DFT results

ordered AlAs0.125Sb0.875 (P3m1, no. 156), Se_Sb (site 2 of 7), site fraction 1/21 by HSE06 hybrid DFT → calculated largest gap near EF 0.779 eV, calculated E_gap (HOMO-LUMO) 0.000 eV
PbVAsO6 (P312) by LDA+U → calculated largest gap near EF 0.587 eV, calculated E_gap (HOMO-LUMO) 0.587 eV
Ga5Al3AsSb7 (Pmm2), Si substituting for Al (site 2 of 3), 1 in 6 by GGA-PBEsol → calculated largest gap near EF 0.203 eV, calculated E_gap (HOMO-LUMO) 0.000 eV
Li2NbVSe4 (P-6m2), Na substituting for Li, 1 in 8 by HSEsol → calculated largest gap near EF 0.542 eV, calculated E_gap (HOMO-LUMO) 0.542 eV
ordered Ga0.875Al0.125As (Fmm2, no. 42), In_Ga (site 2 of 3), site fraction 1/14 by HSE06 hybrid DFT → calculated largest gap near EF 1.440 eV, calculated E_gap (HOMO-LUMO) 1.440 eV
ScZnCrO4 (Imma) by HSE06 hybrid DFT → calculated largest gap near EF 4.435 eV, calculated E_gap (HOMO-LUMO) 4.435 eV, maximum site-projected spin moment 2.604 μB
tellurium(IV) iodide (TeI4) (P-1, no. 2), S_I (1-fold site), site fraction 1/24 by DFT-LDA → calculated largest gap near EF 0.880 eV, calculated E_gap (HOMO-LUMO) 0.000 eV
MgCu2SiS4 (Pmn21), Ga substituting for Cu, 1 in 8 by vdW-DF-cx → calculated largest gap near EF 1.634 eV, calculated E_gap (HOMO-LUMO) 1.634 eV [experiment: undoped MgCu2SiS4 (orthorhombic, Pmn21): band gap = 3.2 eV]
Ba3Sr4O7 (Immm), P substituting for O (site 4 of 4), 1 in 14 by HSE12s → calculated largest gap near EF 1.546 eV, calculated E_gap (HOMO-LUMO) 1.546 eV, total magnetic moment per cell 1 μB, maximum site-projected spin moment 0.647 μB
UB2O6, sheet by HISS → calculated largest gap near EF 6.273 eV, calculated E_gap (HOMO-LUMO) 6.273 eV
Ca2BiTaO6 (R-3, no. 148), neutral V_Ca, calculated in a cell of 30 atoms by GGA-PBEsol → calculated largest gap near EF 2.087 eV, calculated E_gap (HOMO-LUMO) 0.429 eV
galena (PbS) (Fm-3m) by vdW-DF-cx → calculated largest gap near EF 0.404 eV, calculated E_gap (HOMO-LUMO) 0.404 eV [experiment: band gap = 0.39 eV (300 K)]
InGa6P7 (P1), neutral In interstitial, 28-atom cell by GGA-PBEsol → calculated largest gap near EF 0.377 eV, calculated E_gap (HOMO-LUMO) 0.000 eV
RhGaSe3, sheet by HSE06 hybrid DFT → calculated largest gap near EF 1.616 eV, calculated E_gap (HOMO-LUMO) 1.616 eV
GaAlS3 (R32) by DFT-LDA → calculated largest gap near EF 1.235 eV, calculated E_gap (HOMO-LUMO) 1.235 eV
Cd5ZnS5Se (Cm, no. 8), neutral Se_S (site 4 of 5), calculated in a cell of 36 atoms by GGA-PBEsol → calculated largest gap near EF 0.992 eV, calculated E_gap (HOMO-LUMO) 0.992 eV
Na2Pb2S3 (P-1, no. 2) by HSE06 hybrid DFT → calculated largest gap near EF 1.908 eV, calculated E_gap (HOMO-LUMO) 1.908 eV
C40 chromium disilicide (P6_222, no. 180), Te_Cr, Te doping level: 8.33% by HSE06 hybrid DFT → calculated largest gap near EF 0.541 eV, calculated E_gap (HOMO-LUMO) 0.541 eV [experiment: undoped CrSi2 (C40, P6222): band gap = 0.35 eV (single crystal)]
ordered Cs0.5Rb0.5S (Imm2, no. 44) by r2SCAN meta-GGA → calculated largest gap near EF 2.061 eV, calculated E_gap (HOMO-LUMO) 2.061 eV
CdZn5S6 (R3, no. 146), Te_S (site 4 of 4), site fraction 1/12 by DFT-LDA → calculated largest gap near EF 1.432 eV, calculated E_gap (HOMO-LUMO) 1.432 eV
ScSb3Se6 (Cm, no. 8), neutral V_Sb (site 1 of 3), calculated in a cell of 30 atoms by r2SCAN+D3(BJ) → calculated largest gap near EF 0.681 eV, calculated E_gap (HOMO-LUMO) 0.000 eV
K3HWOS4 (Pmn2_1, no. 31), I_S (site 2 of 3), site fraction 1/16 by PBE0 (remark: doubtful) → calculated largest gap near EF 2.280 eV
ordered Mg0.125Hg0.25Zn0.625S (P3m1, no. 156) by HSE06 hybrid DFT → calculated largest gap near EF 1.712 eV, calculated E_gap (HOMO-LUMO) 1.712 eV
Lu2MoO6 (I-42m, no. 121), Y_Lu, site fraction 1/8 by HSE06 hybrid DFT → calculated largest gap near EF 5.051 eV, calculated E_gap (HOMO-LUMO) 5.051 eV
WSSe (Pm), neutral S vacancy (site 2 of 4), 24-atom cell by rSCAN → calculated largest gap near EF 0.727 eV, calculated E_gap (HOMO-LUMO) 0.727 eV [experiment: WSSe (P3m1): optical gap = 1.89 eV (film, 1 layer, 4 K, reflectance contrast and photoluminescence)]
ScBi3O6 (P2_1/c, no. 14) by DD-r2SCANH → calculated largest gap near EF 3.729 eV, calculated E_gap (HOMO-LUMO) 3.729 eV
K3Cu3P2 (R-3m, no. 166), neutral He_i, calculated in a cell of 32 atoms by SG4 → calculated largest gap near EF 1.210 eV, calculated E_gap (HOMO-LUMO) 1.210 eV
SrCaZnAs2 (Cmc21), Sb substituting for As (6-fold site), 1 in 12 by vdW-DF3-opt2 → calculated largest gap near EF 0.653 eV, calculated E_gap (HOMO-LUMO) 0.653 eV
MnBi2Te4 (P-1, no. 2), Pb_Bi (6-fold site), site fraction 1/8 by HSE06 hybrid DFT (remark: not the ground state) → calculated largest gap near EF 0.848 eV, calculated E_gap (HOMO-LUMO) 0.000 eV, total magnetic moment per cell 19 μB, maximum site-projected spin moment 4.393 μB [experiment: undoped MnBi2Te4 (R-3m): band gap = 0.17 eV (single crystal, 30 K, infrared interband onset)]
Mg6ZrO8 (Fm-3m, no. 225) by optB86b-vdW → calculated largest gap near EF 4.542 eV, calculated E_gap (HOMO-LUMO) 4.542 eV
InGa3Al2P6 (C222, no. 21), neutral Al_Ga (site 1 of 2), calculated in a cell of 24 atoms by HSE06 hybrid DFT → calculated largest gap near EF 2.291 eV, calculated E_gap (HOMO-LUMO) 2.291 eV
Li2NiO3 (C2/m, no. 12), Co_Ni, site fraction 1/12 by HSE06 hybrid DFT → calculated largest gap near EF 2.878 eV, calculated E_gap (HOMO-LUMO) 2.878 eV, total magnetic moment per cell 1 μB, maximum site-projected spin moment 0.984 μB